According to PBEsol, ordered Sn0.125Ge0.125Si0.75 [#111] (at p = 3 GPa) has an average volume per atom of 21.2 Å³/atom.
In the lab, AgCrS2 (R3m) shows a volume of 18.11 Å³/atom (diffraction). At the PBEsol level, AgCrS2 (silver chromium disulfide) [#160] (spin-unpolarized) shows an average volume per atom of 15.4 Å³/atom.